L21 Ni₂ZrAl; rVV10; formation energy per atom -0.60 eV atom⁻¹
α-CsCl in Pm-3m; r2SCANh; Θ_D 167 K; vs observed: Debye temperature 175 K
cubanite (CuFe₂S₃) in Pnma, orthorhombic; r2SCAN+D4; elastic stiffness c33 112 GPa; elastic stiffness c44 25.7 GPa; elastic stiffness c66 18.9 GPa
CeCoIn5 in P4/mmm; PBE0; volume 23.8 Å^3/atom; vs observed: volume 22.80 Å³/atom (diffraction)
baghdadite (Ca₃ZrSi₂O₉); r2SCAN+rVV10; formation energy per atom -3.45 eV atom⁻¹
xenotime TbPO₄; DFT (LDA) (remark: of the electrons alone, at long wavelengths); n 1.84; refractive index anisotropy (Δn) 0.104; vs observed: refractive index 1.677 (at 589 nm, in the basal plane)
rutile TiO₂; DFT (LDA) (remark: of the electrons alone, at long wavelengths); n 2.82; refractive index anisotropy (Δn) 0.238; vs observed: refractive index 2.616 (rutile, at 589 nm, lower of two principal indices), size of the birefringence 0.287 (rutile, visible)
fluorite-type SrCl₂ in Fm-3m, cubic; DFT (LDA) (remark: of the electrons alone, at long wavelengths); n 1.77; refractive index anisotropy (Δn) 0.000; vs observed: refractive index 1.65 (at 589 nm)
orthorhombic GeS in Pnma; revPBE (remark: it relaxed far from the starting structure); volume 36.2 Å^3/atom; vs observed: volume 20.48 Å³/atom (diffraction)
B2 YRh; DFT-PBEsol; formation energy per atom -0.81 eV atom⁻¹; vs observed: formation enthalpy -152 kJ/mol
silver gold telluride (AgAuTe₄) in P2/c, monoclinic; rev-vdW-DF2; volume 28.0 Å^3/atom; vs observed: volume 27.76 Å³/atom (diffraction)
PbAlO(BO3) in Pnma; r2SCAN+rVV10; elastic stiffness c33 162 GPa; elastic stiffness c44 98.0 GPa; elastic stiffness c66 63.4 GPa